Simulation summary

According to SevenNet-l3i5 (machine-learned potential), Mg6CuGa2 (P-62m) has a volume of 20 Å³ per atom. At the PBEsol level, Cs2Sc2Bi2S (I4/mmm) shows a volume of 34 Å³ per atom. At the HSE06 level, Ag7Cu (Cmmm) shows a volume of 17 Å³ per atom. According to PBEsol, Ba2PbTiO6 (Fm-3m) (+2% isotropic strain within the (001) plane) has a volume of 14 Å³ per atom. At the rev-vdW-DF2 level, Ti4W5 (I4/mmm) shows a volume of 16 Å³ per atom. According to r2SCAN, MgY2O4 (Cmce) has a volume of 12 Å³ per atom. At the PBEsol level, PbSnSTe (P2/m) shows a volume of 28 Å³ per atom. According to BEEF-vdW, Ag2ZnGeS4 (I-42m) has a volume of 23 Å³ per atom. At the PBEsol level, Pb4Sn4SeTe7 (R3m) (at 1.5 GPa) shows a volume of 31 Å³ per atom. According to PBEsol, LaAuZn2Si (Imm2) has a volume of 19 Å³ per atom. Measurements on IrMn (P4/mmm) find a volume of 13.53 Å³/atom (diffraction). According to HSE06, IrMn (P4/mmm) (remark: doubtful) has a volume of 14 Å³ per atom. When C8H20Cl4Se2Sn (P21/c) is measured, the volume is 11.92 Å³/atom (120 K, diffraction). At the PET-OMAD-S+D3(BJ) (machine-learned potential) level, C8H20Cl4Se2Sn (P21/c) shows a volume of 11 Å³ per atom.